{"formula": "BeAl2SiN4", "sg": "No. 7", "xc": "HSE06", "theoretical Eg [eV]": 6.4}
{"formula": "LaPO4", "sg": "No. 88", "xc": "r2SCAN", "mean atomic volume [A^3/atom]": 12, "expt.": "LaPO4 (P21/c): volume 12.66 Å³/atom (diffraction)"}
{"formula": "CaMg3Zn2Bi4", "sg": "C2/m", "xc": "r²SCAN+rVV10", "formation enthalpy [eV atom⁻¹]": -0.3}
{"formula": "Pt7Al3O6", "sg": "No. 164", "xc": "r2SCAN", "mass per unit volume [g cm⁻³]": 13.78, "ΔE vs. competing phases [meV per atom]": 41, "cohesion energy [eV atom⁻¹]": 5.84, "D(EF) [per eV per atom]": 0.52}
{"formula": "BaCu3PSe5", "sg": "No. 194", "xc": "r2SCAN", "mass per unit volume [g cm⁻³]": 5.01, "ΔE vs. competing phases [meV per atom]": 294, "cohesion energy [eV atom⁻¹]": 3.38, "D(EF) [per eV per atom]": 0.65}
{"formula": "Mn8Co16Si7B", "sg": "No. 225", "xc": "r2SCAN", "magnetic moment [Bohr magnetons per atom]": 1.2}
{"formula": "Rh2ZrS5", "sg": "R-3c", "xc": "r²SCAN+rVV10", "formation enthalpy [eV atom⁻¹]": -1.0}
{"formula": "Cu4SnTe4", "sg": "P63mc", "xc": "r²SCAN+rVV10", "theoretical Eg [eV]": 0.0}
{"formula": "Cu5(BO3)Se", "sg": "No. 14", "xc": "r²SCAN+rVV10", "magnetic moment [Bohr magnetons per atom]": 0.0}
{"formula": "Ag2ZnSiS4", "sg": "I-4", "xc": "r2SCAN", "mass per unit volume [g cm⁻³]": 4.37, "ΔE vs. competing phases [meV per atom]": -16, "cohesion energy [eV atom⁻¹]": 3.57, "expt.": "Ag2ZnSiS4 (monoclinic, Pc): density 4.366 g/cm³ (calculated from X-ray cell)"}
{"formula": "Re2CN3", "sg": "P21", "xc": "r2SCAN", "magnetic moment [Bohr magnetons per atom]": 0.0}
{"formula": "CaLaCoRuO6", "sg": "P21", "xc": "r²SCAN+U", "magnetic moment [Bohr magnetons per atom]": 0.0}
{"formula": "Mn2Tl3As2", "sg": "I4/mmm", "xc": "r2SCAN", "formation enthalpy [eV atom⁻¹]": -0.3}
{"formula": "beta-NaFeO2-type LiGaS2", "xc": "r²SCANh", "magnetic moment [Bohr magnetons per atom]": 0.0}
{"formula": "ScZrTa2Fe8", "sg": "No. 156", "xc": "r2SCAN", "magnetic moment [Bohr magnetons per atom]": 1.3}
{"formula": "Zn6Fe10S21", "sg": "No. 8", "xc": "r2SCAN", "mean atomic volume [A^3/atom]": 20}
{"formula": "Mn4SiO10", "sg": "No. 113", "xc": "r2SCAN", "formation enthalpy [eV atom⁻¹]": -2.2}
{"formula": "CaSn2Se4F2", "sg": "No. 12", "xc": "r2SCAN", "mean atomic volume [A^3/atom]": 27}
{"formula": "TiTaN3", "sg": "No. 73", "xc": "r2SCAN", "mass per unit volume [g cm⁻³]": 8.11, "ΔE vs. competing phases [meV per atom]": 58, "cohesion energy [eV atom⁻¹]": 6.82}
{"formula": "ordered ZnSe0.5S0.5", "sg": "No. 122", "xc": "r²SCAN+rVV10", "magnetic moment [Bohr magnetons per atom]": 0.0}
{"formula": "Ca4RuO6", "sg": "R-3c", "xc": "r2SCAN", "theoretical Eg [eV]": 0.5}
{"formula": "V12Cu3Ga4AlN4", "sg": "No. 146", "case": "(3-1-21) surface", "xc": "r2SCAN", "surface energy [J/m²]": 2.6}
{"formula": "ZrTi2O6", "sg": "No. 60", "xc": "r²SCAN+U", "mean atomic volume [A^3/atom]": 11}
{"formula": "CaCuO2", "sg": "P4/mmm", "xc": "HSE06", "theoretical Eg [eV]": 2.4, "expt.": "band gap 1.5 eV"}
{"formula": "FeSc2AlO6", "sg": "P31m", "xc": "r²SCAN+U", "energy lowering from the most stable collinear to a spiral spin structure [meV per magnetic atom]": 0.0, "spin-spiral rotation angle per unit length [° per nm]": 0, "canting angle from collinear alignment of the spin spiral's closest spins that rotate relative to each other [degrees]": 0.00}
{"formula": "TiGeNbTe4", "sg": "P21/c", "xc": "r²SCAN+rVV10", "maximum local magnetic moment [μ_B]": 0.27, "magnetization [T]": 0.00, "energy by which FM order is favored over the best competing order [meV per magnetic atom]": -10}
{"formula": "Co2Hf2NbN5", "sg": "No. 11", "xc": "r2SCAN", "formation enthalpy [eV atom⁻¹]": -1.1}
{"formula": "Ti3RuS6", "sg": "No. 148", "xc": "r²SCAN+rVV10", "mass per unit volume [g cm⁻³]": 4.31, "cohesion energy [eV atom⁻¹]": 5.41, "D(EF) [per eV per atom]": 0.508}
{"formula": "Fe3Ni2Cu3", "sg": "No. 10", "xc": "r2SCAN", "remark": "the magnetic order is undecided", "magnetic moment [Bohr magnetons per atom]": 1.2}
{"formula": "Ti4NbAl", "sg": "No. 156", "xc": "r2SCAN", "mass per unit volume [g cm⁻³]": 5.06, "ΔE vs. competing phases [meV per atom]": 57, "cohesion energy [eV atom⁻¹]": 4.94, "D(EF) [per eV per atom]": 0.59}
{"formula": "Zr2Sb2O7", "sg": "No. 138", "xc": "r2SCAN", "magnetic moment [Bohr magnetons per atom]": 0.0}
{"formula": "Na8GeO3N2", "sg": "No. 1", "xc": "r2SCAN", "theoretical Eg [eV]": 0.9}